DFT results

We ran PBE on KCrSe2 (space group Fd-3m) and found that its maximum local magnetic moment is 3.01 Bohr magnetons, its spontaneous magnetization is 0.37 T and its FM stabilisation energy against the most favourable competing order is 38 meV per magnetic atom. In the lab, KCrSe2 (R-3m) shows a saturation moment per atom of 0.6825 μB (in a saturating field, 2 K, vibrating-sample magnetometry).

We ran r2SCAN on hexagonal Lu3Ru9Be2B4 (space group #191) and found that its atomic volume is 13.2 Å³ per atom.

When tetragonal TiNb4 (space group #87) is calculated with r2SCAN, the magnetization M is 0.24 μB per atom.

When perovskite PrCoO3 (space group Pnma) is calculated with r2SCAN+U, the atomic volume is 11.0 Å³ per atom. Measurements on it find a volume of 10.89 Å³/atom (diffraction).

We ran r2SCAN on YPtSi (space group P-6m2) and found that its calculated band gap is 0.00 eV.

When rhombohedral indium triphosphide (space group #166) is calculated with r2SCAN, the mass density is 4.23 g/cm3, the cohesive energy is 3.28 eV/atom and the Fermi-level density of states is 0.10 per eV per atom.

When hexagonal LiLaAs (space group #194) is calculated with PBE, the magnetization M is 0.16 μB per atom.

When Ta3Mn3BeSi2 (space group P-62m) is calculated with a learned potential, on a structure that the potential relaxed and DFT didn't, the volume of the MLFF-optimized structure without DFT optimization is 13.06 Å³ per atom, the E_f (MLIP energy and geometry, not DFT-relaxed) is -0.421 eV/atom and the MLIP energy above competing phases (MLIP-relaxed structure, no DFT relaxation) is 42 meV/atom.